Calculated properties

Na3Ti2Si2O8(PO4) in Cc, No. 9 | HSE06 hybrid DFT | V/N: 12.1 Å^3/atom
Ti8Al in Cmcm, No. 63 | r2SCAN meta-GGA | V/N: 17.0 Å^3/atom
Mg2ZnO3 in P-3m1, No. 164 | r2SCAN+rVV10 | V/N: 9.4 Å^3/atom
Ga4GeS4 in Pa-3 | HSE06 hybrid DFT | V/N: 21.4 Å^3/atom
alpha-SrTa2O6 | HSE06 hybrid DFT | V/N: 13.2 Å^3/atom; vs lab value: volume = 13.12 Å³/atom (diffraction)
Sc6MgIr5 in Immm, No. 71 | r2SCAN meta-GGA | V/N: 17.1 Å^3/atom
LiHf3Te6 in P-3m1, No. 164 | optB86b-vdW | V/N: 27.6 Å^3/atom
Sr5Ga6O14 in P21/c, No. 14 | r2SCAN meta-GGA | V/N: 14.5 Å^3/atom
gamma-BaAlF5 in P21 | r2SCAN+rVV10 | V/N: 13.1 Å^3/atom; vs lab value: volume = 13.47 Å³/atom (diffraction)
Ge2TeSe in Pm | HSEsol | V/N: 25.4 Å^3/atom
Cu5Ag in P4/mmm, No. 123 | r2SCAN meta-GGA | V/N: 12.4 Å^3/atom
MgFeGaO4 in P4122, No. 91 | r2SCAN meta-GGA | V/N: 10.3 Å^3/atom
perovskite Ti3AlC, spin-paired calculation | r2SCAN meta-GGA | V/N: 14.5 Å^3/atom
Sr2La2O5 in Cmce, No. 64 | DFT (PBEsol) | V/N: 15.5 Å^3/atom
Ba8In8O19 in Cm | r2SCAN+rVV10 | V/N: 17.2 Å^3/atom
Sr2Au2Sn in Immm, No. 71 | r2SCAN meta-GGA | V/N: 27.5 Å^3/atom